DFT results

Compound & Space group & Case & Theory & Computed band gap [eV] & measured \\
\hline
CuAgB2S4 & I-4 & +1.2% biaxial strain in the (100) plane & HSE06 & 2.94 & - \\
Cs$_2$SeCl$_4$Br$_2$ & I4/mmm & +1.5% isotropic strain within the (001) plane & r2SCAN & 2.39 & - \\
ordered BeTe$_{0.75}$S$_{0.25}$ & Pm & - & r²SCAN+D3(BJ) & 1.91 & - \\
CuRuNbW & P2/m & - & r2SCAN & 0.00 & - \\
Sb2Se2Te & C2/m & - & evGW0@r²SCAN & 0.55 & - \\
Ba4Mg2CuAuSn4 & #44 & - & HSE12s & 0.00 & - \\
AlB$_2$As$_2$Sb & Imm2 & cell parameters taken from GaB$_2$As$_2$Sb & LDA & 0.00 & - \\
In4PAsBi2 & P-42m & - & B3LYP & 0.00 & - \\
SrMgZn2Ge2 & P-3m1 & -2.4% biaxial strain in the (0001) plane, other dimensions held & PBEsol & 0.00 & - \\
Al$_3$MgBa & F222 & - & HSEsol & 0.00 & - \\
Na$_2$TeCl$_4$I$_2$ & I4/m & - & PBEsol & 0.89 & - \\
TaZnAl & P4/nmm & on the lattice of TaAuAl & WC & 0.00 & - \\
chalcopyrite InAgTe$_2$ & - & +0.75% uniaxial deformation along [110] & HSE06 & 0.97 & unstrained InAgTe2 (I-42d): band gap = 0.95 eV (photoconductivity) \\
GaRhFeZr & F$\bar{4}$3m & at a pressure of 12 GPa & LDA & 0.00 & - \\
GaPdO$_2$ & R$\bar{3}$m & - & PBEsol+DMFT & 0.00 & - \\
AuPtScMg & F$\bar{4}$3m & - & M06-SX & 0.00 & - \\
HfSSe & P3m1 & - & SOGGA11 & 0.56 & - \\
PdLiNaF$_6$ & P312 & - & HSE06 & 4.47 & - \\
Ga$_2$Ag$_2$Sr & I4/mmm & - & HSE12s & 0.00 & - \\
L12 GaPt$_3$ & - & - & HSE06 & 0.00 & - \\
MgCaZn3Te5 & Imm2 & - & HSE06 & 2.31 & - \\
Ru$_2$Ni & P$\bar{3}$m1 & - & HSE06 & 0.00 & - \\
RbIF$_6$ & R$\bar{3}$ & cell parameters taken from CsIF$_6$ & HLE16 & 4.44 & - \\
GaAl3N4 & P3m1 & at 20 GPa & HSE06 & 5.41 & Al0.75Ga0.25N (alloy, wurtzite, P63mc): band gap = 5.25 eV (film, 300 K, deep-UV photoluminescence) \\
ordered Mg$_{0.25}$Cd$_{0.75}$Se & P$\bar{4}$3m & cell parameters taken from MgCd$_3$S$_4$ & rMGGAC & 2.74 & - \\
PdBa & R$\bar{3}$m & - & HSE06 & 0.00 & - \\
InSb & P4/nmm & on the lattice of InBi & LDA (VWN) & 0.00 & unstrained InSb (ZnS type, F-43m): band gap = 0.17 eV (298 K) \\
CuAgAsO$_4$ & I$\bar{4}$ & under +3% shear between [100] and [001] & HISS & 3.88 & - \\
Cu$_4$PdZr & F$\bar{4}$3m & - & HSE06 & 0.00 & - \\
InNi$_5$Te & P4/mmm & - & WC & 0.00 & - \\
C40 TaSi$_2$ & P6$_2$22 & at a pressure of 10 GPa & MS-PBEl & 0.00 & TaSi2 (P6422) at ambient pressure: band gap = 0 eV (a metal, no gap) \\
TiCs$_2$Se$_3$ & Cmcm & +2% biaxial (010) strain at constant perpendicular cell length & RS-DDH & 2.50 & - \\